Computed values

We ran LDA on Co2AlSi (Fm-3m) (spins ferromagnetic) and found that its total magnetic moment per atom is 0.22 μB per atom. When Pt8Pb (I4/mmm) is calculated with LDA, the density of states within about 0.2 eV of the Fermi energy is 1.148 states/eV per atom. We ran GGA-PBEsol on FeAl5 (P-62m) (remark: doubtful) and found that its largest on-site spin moment is 0.228 μB. When C6Br4O6Ru2 (C2/m) (4 GPa) is calculated with HSE06+D3, the calculated band-gap energy is 3.43 eV. When Hf8NiGe3 (P422) (+4.5% shear strain between [100] and [001]) is calculated with MACE-MPA-0 (machine-learned potential), the energy difference ΔE with respect to the unstrained lattice is 9.423 meV atom⁻¹ and the shear stress component is 3.502 GPa. We ran SevenNet-l3i5 (machine-learned potential) on Zr3PO (R3) (R3 site ordering, fraction of unlike pairs = 62%) and found that its energy relative to the R-3 ordering with 25% unlike pairs is 38.05 meV atom⁻¹. When Pt7Ni (Fm-3m) is calculated with GGA-PBEsol, the min. optical phonon freq. at Γ (imag. as negative) is 82.27 cm^-1. We ran GGA-PBEsol on Ag2FeSnS4 (Fmm2) (biaxial ε∥ = +2%, (001) plane) and found that its largest on-site spin moment is 3.070 μB, its energy difference ΔE with respect to the unstrained lattice is 3.029 meV atom⁻¹ and its avg. in-plane stress (+ = tension) is 1.119 GPa. We ran GGA-PBEsol on Na4GaCl5 (C2/m) (remark: doubtful) and found that its electron effective mass m* is 1.26 m0. When CsNa4Cl5 (Immm) is calculated with PET-OMAD-S+D3(BJ) (machine-learned potential) (remark: without LO-TO splitting), the ω_max(Γ) is 237 cm^-1. We ran mTASK on LiVTe2 (P6_3/mmc) (at the lattice parameters of LiNbTe2) and found that its calculated minimum vertical band gap is 0.502 eV. We ran SevenNet-0 (machine-learned potential) on Ir4Co5Ni (P4/mmm) and found that its atomic volume is 12.2 A^3/atom. We ran DD-RSH-CAM on MgH12TeO9 (R3) and found that its calculated minimum vertical band gap is 7.808 eV. When ZrFe2Sn (Fm-3m) is calculated with r²SCAN, the min. optical phonon freq. at Γ (imag. as negative) is 206.1 cm^-1. When SrPd2In (R-3m) is calculated with r²SCAN, the calculated band-gap energy is 0.00 eV. We ran HSE on NaLiZnS2 (P3m1) (biaxial ε∥ = +0.75%, (0001) plane) and found that its calculated minimum vertical band gap is 2.974 eV and its direction-averaged hole mass mh (harmonic mean) is 0.757 m0. Measurements on unstrained NaLiZnS2 (alloy, P-3m1) find a band gap of 3.41 eV (UV-Vis transmission). We ran r²SCAN on Y6RuO12 (R-3) and found that its density of states within about 0.4 eV of the Fermi energy is 0.287 states/eV per atom, its near-EF spin polarization is 67.82 % and its largest on-site spin moment is 1.524 μB. We ran HSE on InGa2 (I4/mmm) (biaxial ε∥ = +1%, (001) plane) (remark: doubtful: the k-mesh, or the interpolation on it, may be too coarse) and found that its atomic volume is 21.7 A^3/atom. We ran r²SCAN on Co6PtGe4 (P3m1) (+3% biaxial strain in the (0001) plane) (remark: doubtful: this method may have relaxed the cell to another structure than the given one) and found that its atomic volume is 13.2 A^3/atom. When Zn3SeTe2 (C222) is calculated with LDA, the atomic volume is 22.8 A^3/atom. When PbGeBr4 (P2/m) is calculated with HSE, the calculated minimum vertical band gap is 3.107 eV and the direction-averaged hole mass mh (harmonic mean) is 0.997 m0. When W3VMn8 (P3m1) (+2.4% (0001) biaxial strain, out-of-plane dimension fixed) is calculated with PET-MAD-S 1.6 (machine-learned potential), the energy difference ΔE with respect to the unstrained lattice is 23.32 meV atom⁻¹ and the avg. in-plane stress (+ = tension) is 12.12 GPa. We ran LDA on pyrite-type platinum pernitride (biaxial ε∥ = -0.5%, (111) plane) and found that its atomic volume is 9.0 A^3/atom. We ran HSE06@PBE on Pb4Bi4Se5Te5 (Pm) (biaxial ε∥ = +1.6%, (001) plane) and found that its calculated band-gap energy is 0.94 eV. We ran GGA-PBEsol on CuNi2InSb (P3m1) and found that its density of states within about 0.2 eV of the Fermi energy is 0.361 states/eV per atom, its Voigt–Reuss–Hill shear modulus is 52.64 GPa, its Hill-averaged Young's modulus is 139.2 GPa, its c11 is 213.6 GPa, its c12 is 125.2 GPa and its c13 is 72.49 GPa. We ran r²SCAN on CuZn2P2O8 (P-1) (biaxial ε∥ = -3.6%, (100) plane) and found that its atomic volume is 10.5 A^3/atom. We ran CHGNet 0.3.0 (machine-learned potential) on Ni3Fe (I4/mmm) (at the lattice parameters of Ni3Al) and found that its c44 is 63.22 GPa, its Poisson's ratio from the Hill-averaged bulk and shear moduli is 0.366, its polycrystalline longitudinal sound velocity is 4.630 km/s, its transverse elastic wave velocity in the polycrystal is 2.126 km/s and its θD from elastic constants is 318.4 K. Measurements on unstrained Ni3Fe (phase not stated) find a Debye temperature of 400 K (calorimetric, approximate value, specific heat). When CuFe2Si (Fm-3m) is calculated with GGA-PBEsol, the density of states within about 0.2 eV of the Fermi energy is 0.953 states/eV per atom, the Fermi-surface average of vF is 2.525 10⁵ m/s, the near-EF spin polarization is -65.77 %, the c11 is 281.6 GPa, the c12 is 201.4 GPa and the c44 is 148.4 GPa. We ran SevenNet-0 (machine-learned potential) on SbAgSe2 (R-3m) and found that its atomic volume is 24.3 A^3/atom. We ran v2-sregTM on Cs2TlAs (Amm2) and found that its calculated band-gap energy is 0.34 eV. We ran r²SCAN on Ta2TiWCo8 (P-4m2) and found that its density of states within about 0.4 eV of the Fermi energy is 1.062 states/eV per atom, its near-EF spin polarization is -12.60 % and its largest on-site spin moment is 1.544 μB. When PtPd2Cu9 (P4/mmm) (under uniaxial strain of -3% in the [100] direction, other dimensions fixed) is calculated with GGA-PBEsol, the density of states within about 0.4 eV of the Fermi energy is 0.418 states/eV per atom, the energy difference ΔE with respect to the unstrained lattice is 8.676 meV atom⁻¹ and the uniaxial stress (tension positive) is -7.340 GPa.